How well do first-principles methods describe K2NiF4-type K2MgF4?

Density
- calculated, PBE0: 2.82 g/cm³
- calculated, DFT-r2SCAN: 2.88 g/cm³
- calculated, optB86b-vdW: 2.84 g/cm³
- calculated, DFT-PBE: 2.732 g/cm³
- calculated, DFT-PBEsol: 2.879 g/cm³
- calculated, DFT-HSE06: 2.82 g/cm³
- calculated, r²SCAN+rVV10: 2.93 g/cm³
- calculated, rev-vdW-DF2: 2.83 g/cm³
- calculated, r²SCAN0: 2.93 g/cm³
- measured: 2.88 g/cm³ (pycnometry)

Lattice constant c
- calculated, DFT-PBE: 13.33 Å
- calculated, DFT-PBEsol: 13.1 Å
- calculated, DFT-r2SCAN: 13.12 Å
- measured: 13.16 Å (tetragonal)
- measured: 13.179 Å (K2NiF4 type)
- measured: 13.172 Å (298 K, powder X-ray diffraction)

Lattice constant a
- calculated, DFT-PBE: 4.032 Å
- calculated, DFT-PBEsol: 3.965 Å
- calculated, DFT-r2SCAN: 3.949 Å
- measured: 3.98 Å (K2NiF4 type)
- measured: 3.955 Å (X-ray diffraction)